BaRh2Sn (space group #194), -3% biaxial strain in the (10-10) plane, other dimensions held by HSE06 -> calculated electronic band gap 0.00 eV
CoFe3Ni4 (space group #123) by SOGGA -> net magnetization 1.48 Bohr magnetons per atom
TiIr (space group P4/mmm) by OFR2 -> mean density of states in a window of roughly ±0.2 eV centred on E_F 0.928 states/eV per atom, mean carrier speed at the Fermi energy 4.309 10⁵ m/s
Mg2AgAlTe4 (space group #121), -1.5% biaxial strain in the (100) plane by vdW-DF-cx -> hole effective mass m_h* harmonically averaged over directions 0.417 m₀
Hf6VSb2 (space group #189) by PBEsol -> V/N 20.5 Å3/atom
Sc2TlInSe4 (space group #10) by PET-MAD-S 1.6 (machine-learned potential) -> V/N 25.9 Å3/atom
Pb4CdS4Te (space group I4/m) by r2SCAN -> ρ 7.318 g/cm3, mean nearest-neighbor separation 2.821 Å, cell parameter a 9.531 Å, c 5.980 Å, mean bond length between the Cd site and its 6 nearest neighbours 2.879 Å
RbGaAsH (space group #186) by r2SCAN+D3(BJ) (remark: doubtful: it includes the strain energy of another functional's geometry) -> ΔE_f -0.48 eV/atom
SnCdTe2 (space group #160) by r2SCAN -> ΔE_f -0.26 eV/atom
Nb2Se (space group P4/nmm), -1% biaxial strain in the (001) plane by r2SCAN+D3(BJ) -> V/N 18.5 Å3/atom; vs experiment: unstrained Nb2Se (C2/m): volume = 18.51 Å³/atom (diffraction)
uranium arsenide (UAs) (space group #221) by r2SCAN+SOC -> mean density of states in a window of roughly ±0.2 eV centred on E_F 0.899 states/eV per atom, largest single-site spin moment (m_max) 2.659 Bohr magnetons, highest atom-resolved orbital moment m_L in absolute value 1.234 Bohr magnetons; vs experiment: UAs (NaCl type, Fm-3m): ordered moment = 2.1 μB (for U, type f1 magnetic phase, neutron diffraction)
tetrafluoromethane (CF4) (space group #15), at 8 GPa by PET-OMAD-S+D3(BJ) (machine-learned potential) -> V/N 9.4 Å3/atom; vs experiment: CF4 (C2/c) at ambient pressure: volume = 13.32 Å³/atom (diffraction)
titanium diselenide (TiSe2) (space group #166) by TM -> mean density of states in a window of roughly ±0.2 eV centred on E_F 0.266 states/eV per atom
PbMn2Cl6 (space group P-31m) by PBEsol -> cell parameter a 6.447 Å, c 6.178 Å, ρ 3.956 g/cm3, mean nearest-neighbor separation 2.537 Å, shortest Mn nearest-neighbour distance 2.494 Å, longest Mn–neighbour distance in the first coordination sphere 2.494 Å
SnTaSTe3 (space group #156) by HSE06+D3(BJ) -> mean density of states in a window of roughly ±0.2 eV centred on E_F 0.570 states/eV per atom
CrCu5 (space group #12) by PBEsol -> net magnetization 0.00 Bohr magnetons per atom
PrCuO3 (space group #167) by SOGGA -> net magnetization 0.30 Bohr magnetons per atom
V2Mn4GeSi (space group P4/mmm), P4/mmm order with 33% unlike pairs by r2SCAN -> mean density of states in a window of roughly ±0.4 eV centred on E_F 0.921 states/eV per atom, energy difference ΔE with respect to the P4/mmm arrangement having 100% dissimilar-atom pairs 182.8 meV per atom
β-lithium nitride (space group #194) by HSE06+BSE -> BSE refractive index at 589 nm 2.584; vs experiment: Li3N (P6/mmm): refractive index = 2.12 (at 589 nm)
In3AuSb4 (space group #123) by r2SCAN -> mean density of states in a window of roughly ±0.2 eV centred on E_F 0.515 states/eV per atom
LaAg2O4 (space group I41/a), -0.75% biaxial strain in the (001) plane by r2SCAN -> V/N 13.6 Å3/atom
CdTa2Mo (space group #123) by PBEsol -> ΔE_f 0.10 eV/atom
SnHg3S4 (space group #215), +1% biaxial strain in the (001) plane by HSE06 -> calculated E_g^dir 1.628 eV, strain-induced change in total energy 0.627 meV per atom, mean biaxial stress (tension positive) 0.361 GPa
InMoW2Se3 (space group #11) by r2SCAN -> V/N 23.0 Å3/atom